DFT-PBEsol predicts that ZrVGa in P4/nmm (on the lattice of ZrVSi) (remark: without LO-TO splitting) has a highest Γ-point phonon frequency of 297 1/cm. DFT-PBEsol predicts that Cd₂SnTe₃ in Pmn2₁ (remark: without LO-TO splitting) has a highest Γ-point phonon frequency of 162 1/cm. GFN1-xTB (tight binding) predicts that Ge₃Si₅ in R3m (uniaxial strain ∥ [0001]: -0.8%) (remark: without LO-TO splitting) has a highest Γ-point phonon frequency of 442 1/cm. rVV10 predicts that SO₂Cl₂ in Fdd2 (at 6 GPa) (remark: without LO-TO splitting) has a highest Γ-point phonon frequency of 1340 1/cm. DFT-PBEsol gives Zn₄KP₂As in P4/mmm (remark: without LO-TO splitting) a highest Γ-point phonon frequency of 311 1/cm. EAM (force field) predicts that PtCo₃Fe₂ in P4mm (remark: doubtful: it relaxed to a cell whose proportions differ from the given one's by over 8%; without LO-TO splitting) has a highest Γ-point phonon frequency of 294 1/cm. GFN1-xTB (tight binding) predicts that BP in P6̄m2 (remark: without LO-TO splitting) has a highest Γ-point phonon frequency of 922 1/cm. In the lab, BP (zinc blende, F-43m) shows a highest zone-centre phonon of 794 cm⁻¹ (300 K, Raman scattering). MACE-MPA-0 (machine-learned potential) predicts that CrCoNi2 in P4/mmm (remark: without LO-TO splitting) has a highest Γ-point phonon frequency of 260 1/cm.